Simulation summary

| compound | space group | system | method | remark | result | experiment |
|---|---|---|---|---|---|---|
| Rb2PdH6 | Fm-3m | +0.8% uniaxial strain along [110] | DFT (LDA) | - | calculated band gap 3.20 eV | - |
| Ag2LuGaSe2Te2 | C2 | - | DFT-HSE06 | - | avg. NN distance at the Lu site (4 neighbors) 2.796 Å | - |
| AlBiS2 | C2/c | - | DFT-PBEsol | - | near-Fermi-level density of states (DOS, window half-width ≈ 0.4 eV) 0.109 states/eV per atom | - |
| CuAlGaO4 | Imma | - | r2SCAN+D3(BJ)-ATM | - | DOS spin polarization near EF -96.11 %; maximum local spin moment 0.704 μ_B | - |
| MgZrAuAg | F-43m | - | mBEEF | - | near-Fermi-level density of states (DOS, window half-width ≈ 0.2 eV) 0.437 states/eV per atom; average band velocity magnitude at EF 5.325 10⁵ m/s | - |
| indium(III) phosphate | F-43m | - | B3LYP | - | Poisson's ratio (Voigt–Reuss–Hill average) 0.432; longitudinal sound velocity vl (polycrystalline) 6.657 km s⁻¹; polycrystalline shear wave velocity 2.297 km s⁻¹; θD from elastic constants 275.2 K | - |
| thallium bismuth telluride | R3m | - | HISS | - | wavenumber of the lowest-lying optical phonon at the Brillouin zone centre (negative if imaginary) 37.53 cm^-1 | - |
| magnesium metatitanate | C2/m | - | DFT-r2SCAN | - | ΔEf -3.21 eV/atom | MgTiO3 (R-3): formation enthalpy = -1572 kJ/mol (powder, 298 K, quoted from thermochemical tables) |
| ordered CuGa0.5Al0.5S2 | I-4 | - | DFT-HSE06 | - | D_calc 3.884 g/cc; average nearest-neighbour interatomic distance 2.284 Å; lattice parameter a 5.354 Å; unit-cell parameter c 10.50 Å; mean bond length at the S site for 4-fold coordination 2.304 Å | - |
| wolframite-type magnesium molybdate | P2/c | - | r2SCAN+rVV10 | doubtful | hole effective mass (harmonic mean over directions) 2.817 m_0 | - |
| ordered Cd0.2Mg0.8O | I-4m2 | - | DFT (LDA) | doubtful: it includes the strain energy of another functional's geometry | ΔEf -2.60 eV/atom | - |
| ordered Mg0.5Zn0.5Te | Pmc21 | +2.4% (100) biaxial strain, out-of-plane dimension fixed | vdW-DF-C09 | - | strain-induced change in total energy 10.64 meV per atom; avg. in-plane stress (+ = tension) 2.135 GPa | - |